DFT results

When Zr₃Y₄O₁₂ in P-1, No. 2 is calculated with HSE06, the calculated band gap is 5.83 eV.

We ran HSE06 on TiSc₂O₅ in C2/c, No. 15 and found that its calculated band gap is 4.66 eV.

We ran r2SCAN on Ta₂Ti₂Pt₃O₁₂ in Pn-3, No. 201 and found that its calculated band gap is 0.77 eV.

When Sr₃BSbN₂ in P2₁2₁2₁, No. 19 is calculated with HSE06, the calculated band gap is 1.23 eV.

When α-PbO2-type GeO₂ in Pbcn, No. 60 is calculated with r2SCANh, the calculated band gap is 3.94 eV. In the lab, GeO2 (rutile, P42/mnm) shows a band gap of 4.6 eV (single crystal, spectroscopic ellipsometry).

We ran DD-RSH-CAM with spin-orbit coupling on InSrGe₄N₇ in P6₃mc, No. 186 and found that its calculated band gap is 3.32 eV.

We ran HSE06 on Zr₆LiBCl₁₂ in R-3, No. 148 and found that its calculated band gap is 1.09 eV.

When PbGaSr₂N in P2₁/m, No. 11 is calculated with HSE06, the calculated band gap is 0.00 eV.

We ran r2SCAN on CsSc3Zr2N6 in P-3m1 and found that its calculated band gap is 0.97 eV.

When Dy15AsO24 in R3 is calculated with HSE06 (remark: 4f levels left out), the calculated band gap is 4.38 eV.

When BaIn2Te2 in R-3m is calculated with optB86b-vdW, the calculated band gap is 0.73 eV.

When Nb2C in Pnnm is calculated with r2SCAN, the calculated band gap is 0.00 eV. In the lab, NbC0.5 (alloy, orthorhombic) shows a band gap of 0 eV (a metal, no gap).

We ran r2SCAN+rVV10 on Tl₃AsTe₃ in P2₁3, No. 198 and found that its calculated band gap is 0.64 eV.

We ran HSE06 on HgAgLaCaO₄ in P2/m, No. 10 and found that its calculated band gap is 3.69 eV.

We ran r2SCAN on Tl₂Zr₃N₂ in R-3m, No. 166 and found that its calculated band gap is 0.00 eV.

When AlBiBa₂O₆ in Fm-3m, No. 225 is calculated with HSE06, the calculated band gap is 1.19 eV.